DFT results

V8Rh (I4/mmm), neutral antisite Rh on the vanadium sublattice (next to 8 V), rhodium-rich, 27 atoms/cell by DFT-PBEsol => energy of formation -1.5 eV
CrCo2Zn2 (I4/mmm), Ti substituting for Cr, 1 in 5 by DFT-r2SCAN => N(E) within ~0.4 eV of E_F 0.673 states/eV per atom
ScGeSe (P4/nmm), (100) surface, 9.2 Å film by r²SCAN+rVV10 => N(E) within ~0.2 eV of E_F 0.414 states/eV per atom
NbWO4 (I4_1md) by DFT-r2SCAN => formation enthalpy -2.4 eV per atom
CdTe (110) surface (Pnma), 7.9 Å thick film by DFT (LDA) => ionization energy 5.5 eV [experimental value: CdTe (F-43m): ionisation energy = 5.8 eV ((110) face)]
RuSn2 (I4/mcm), (100) surface, 12.7 Å film by DFT-r2SCAN => N(E) within ~0.2 eV of E_F 0.683 states/eV per atom
LiTaIrAl (F-43m) by DFT-r2SCAN => computed direct gap E_g,dir 1.600 eV
Mg5Ta3N8 (R-3m), neutral O interstitial, cell size N_atoms = 32 by DFT-PBEsol => N(E) within ~0.4 eV of E_F 0.149 states/eV per atom
ordered Hf0.5Zr0.5CuSn2 (P4mm), neutral antisite Zr on the Cu sublattice, 32-atom supercell, referenced to the pure elements by DFT-r2SCAN (remark: doubtful) => energy of formation 0.8 eV
FeRh2Ge, (100) surface slab, thickness ≈ 8 Å, indices referred to the ordered cell, Ru substituted for the outermost Fe by HSE12 => net magnetization 1.0 μ_B/atom
Au5Cu (010) surface (Amm2), 5.7 Å thick film by DFT-HSE06 (remark: doubtful) => work function Φ 5.1 eV
Nb2Te (P4/nmm), atomically thin sheet, 2L by r²SCAN+D3(BJ) => N(E) within ~0.2 eV of E_F 0.662 states/eV per atom
IrO2 (P42/mnm), (100) surface, 11.2 Å film by DFT-PBEsol => ⟨d_NN⟩ 1.956 angstrom, geometric slab thickness excluding atomic radii 10.91 angstrom, shortest interatomic distance d_min 1.944 angstrom
rutile SnO2 (P42/mnm), (101) surface, 10.7 Å film by SevenNet-l3i5 (machine-learned potential) => E_surf 1.4 J m⁻²
Cs2Rb2OBr2 (I4/mmm), F-on-O substitution, sublattice concentration 1/5 by DFT-PBEsol => substitutional energy -1.8 eV
ordered Ta0.25Nb0.75As0.5P0.5 (Cm) by DFT-PBEsol => bulk modulus 193 GPa